* orthorhombic HfSnO₄(010) slab (space group Cmmm, No. 65), d_slab = 10.3 Å: SevenNet-0 (machine-learned potential) specific surface energy 1.17 J/m²
* triclinic Na₂Ga₂Si₃GeO₁₂ (space group P1, No. 1): DFT-PBEsol atomic volume 10.8 A^3/atom
* monoclinic GeSe₂O₆(010) slab (space group P2₁/c, No. 14), d_slab = 7.0 Å: HSE06@PBE calculated VBM–CBM gap 5.01 eV; vs lab value: bulk GeSe2O6 (P21/c): band gap 5.27 eV (powder, optical diffuse reflectance)
* tetragonal ZrNbCN (space group P4/mmm, No. 123): DFT-PBE unit cell dimension a 3.237 Å, cell length c 4.507 Å
* MgZn3S4 (space group P3m1), neutral Zn vacancy (site 1 of 3), 32-atom cell: DFT-PBEsol mean outward NN displacement Δr around the defect -0.013 Å, largest displacement of a host atom 0.055 Å
* Au (space group Fm-3m), In substituting for Au, 3.7% In: DFT (LDA) (remark: doubtful: the k-mesh, or the interpolation on it, may be too coarse) DOS within ~0.4 eV of EF 0.320 states/eV per atom
* orthorhombic Ti₂CuAl (space group Pmmm, No. 47): DFT (LDA) DOS within ~0.2 eV of EF 0.999 states/eV per atom, average vF 3.056 10⁵ m/s
* 2H-SiC(101̄0) slab (space group P6₃mc, No. 186), 5.4 Å thick hydrogen-passivated film: DFT-r2SCAN CBM depth below vacuum 1.39 eV
* chalcopyrite AgInS₂(110) slab (space group I4̄2d, No. 122), d_slab = 6.3 Å: DFT-PBE specific surface energy 0.34 J/m²
* cubic Li₂RhGa(110) slab (space group F4̄3m, No. 216), d_slab = 6.3 Å: DFT-PBE DOS within ~0.2 eV of EF 0.247 states/eV per atom
* rhombohedral YAlO₃ (space group R32, No. 155): RPBE average electron effective mass 0.50 m₀
* rhombohedral Bi₂Te₂Se (space group R3̄m, No. 166), isolated sheet, thickness 1 layer: PET-OMat-S+D3(BJ) (machine-learned potential) cleavage energy 0.40 J/m²
* YScN2 (space group P4/mmm), (110) surface, 11.7 Å film: AM05 (remark: doubtful: it includes the strain energy of another functional's geometry) specific surface energy 1.04 J/m²
* orthorhombic CsReO₄ (space group Fddd, No. 70), W substituting for Re (W_Re), substitution level 1/4: DFT-PBEsol cell length c 14.65 Å, volumetric strain based on volume per atom 0.484 %
* rhombohedral RbCd₄As₃ (space group R3̄m, No. 166), Si substituting for As (Si_As) (8-fold site), substitution level 1/12: DFT-r2SCAN (remark: doubtful: it includes the strain energy of another functional's geometry) substitution energy 1.41 eV
* trigonal Ga₃AsSb₂(112̄0) slab (space group P3m1, No. 156), d_slab = 4.3 Å: PET-OMat-S (machine-learned potential) specific surface energy 0.37 J/m²
* thortveitite-type In₂Ge₂O₇, Si substituting for In (Si_In), substitution level 1/6: PET-OMat-S (machine-learned potential) substitution energy -1.63 eV
* tetragonal Fe₂CoAl(110) slab (space group P4/mmm, No. 123), d_slab = 7.7 Å: DFT-PBEsol net spin moment 1.51 μ_B/atom
* rutile-type RuO₂, neutral native O interstitial (Oᵢ), supercell of 24 atoms, under ruthenium-rich conditions: DFT-PBE (remark: doubtful: it includes the strain energy of another functional's geometry) ΔEf 4.87 eV
* monoclinic Na₃BiO₄ (space group P2/c, No. 13), Ge substituting for Bi (Ge_Bi), substitution level 1/4: DFT-HSE06 (remark: doubtful) calculated largest energy gap near the Fermi level 2.266 eV; vs lab value: undoped Na3BiO4 (monoclinic, P2/c): band gap 2.61 eV (powder)
* trigonal ScGe₂SbTe₅ (space group P3m1, No. 156), neutral Ge antisite on the Te site (Ge_Te) (next to 3 Sc), relative to the pure elements, supercell of 36 atoms: DFT-PBEsol (remark: doubtful: it includes the strain energy of another functional's geometry) ΔEf 3.15 eV
* Ag, neutral N at an interstitial site (Nᵢ), relative to the pure elements, supercell of 27 atoms: rev-vdW-DF2 (remark: doubtful: it includes the strain energy of another functional's geometry) ΔEf 2.96 eV
* SnPb3S4 (space group Pm-3m): PET-OMAD-S (machine-learned potential) (remark: doubtful: the cell and its end members may not have kept one structure) PbS–SnS mixing energy (Fm3̄m endmembers as reference) 2.660 meV/atom
* rhombohedral CuScAsCl (space group R3m, No. 160), isolated sheet, thickness 1 layer: PBE+D3(BJ) enthalpy of formation -0.60 eV atom⁻¹